## ordered Ge₀.₅Sn₀.₅C (R3m)
DFT (PBE) results
formation energy: 0.70 eV per atom

## Ge1 Si1 W1 (Cm)
optB88-vdW results
remark: doubtful: it includes the strain energy of another functional's geometry
formation energy: 0.02 eV per atom

## β-Si3N4 (P63/m)
PBE+D3(BJ) results
remark: doubtful: it includes the strain energy of another functional's geometry
formation energy: -1.12 eV per atom
experiment: formation enthalpy -828 kJ/mol, or -1.226 eV/atom (powder, 298.15 K, fluorine combustion calorimetry)

## S2 Se2 Te1 Zn5 (R3m)
DFT (PBEsol) results
formation energy: -0.63 eV per atom

## low quartz (SiO₂)
r2SCAN meta-GGA results
remark: doubtful: it includes the strain energy of another functional's geometry
formation energy: -3.05 eV per atom
experiment: formation enthalpy -910.6 kJ/mol (298.15 K, CODATA key value)

## cubic ScN
r2SCAN meta-GGA results
remark: doubtful: it includes the strain energy of another functional's geometry
formation energy: -2.22 eV per atom
experiment: formation enthalpy -284.5 kJ/mol (single crystal, 298 K)

## Ag1 Ca1 P1 (P6̄2m)
AM05 results
formation energy: -0.78 eV per atom

## Ag6 In1 Li1 O4 (R3̄m)
DFT-LDA results
remark: doubtful: it includes the strain energy of another functional's geometry
formation energy: -0.40 eV per atom

## Co3 Ni1 (P4/mmm)
MACE-MPA-0 (machine-learned potential) results
formation energy: 0.01 eV per atom

## LiSbSn2O6 (R3)
DFT (PBE) results
formation energy: -1.53 eV per atom

## LiAuSn2 (P-3m1)
r2SCAN meta-GGA results
remark: doubtful: it includes the strain energy of another functional's geometry
formation energy: -0.28 eV per atom

## Bi1 Sb1 Se1 Te2 (R3m)
PBE+D3(BJ) results
formation energy: -0.22 eV per atom

## Cu1 O1 (P4₂/mmc)
RPBE results
formation energy: -0.46 eV per atom
experiment: Cu1 O1 (tenorite, C2/c): formation enthalpy -37.6 kcal/mol (298 K)

## Ba3 Bi1 Na1 O6 (R3̄c)
DFT (PBE) results
remark: doubtful: it includes the strain energy of another functional's geometry
formation energy: -2.04 eV per atom

## Cd2 S3 Te1 Zn2 (P3m1)
PBE+D3(BJ) results
formation energy: -0.62 eV per atom

## Ge1 Si21 Sn2 (Cmm2)
DFT-LDA results
remark: doubtful: it includes the strain energy of another functional's geometry
formation energy: 0.16 eV per atom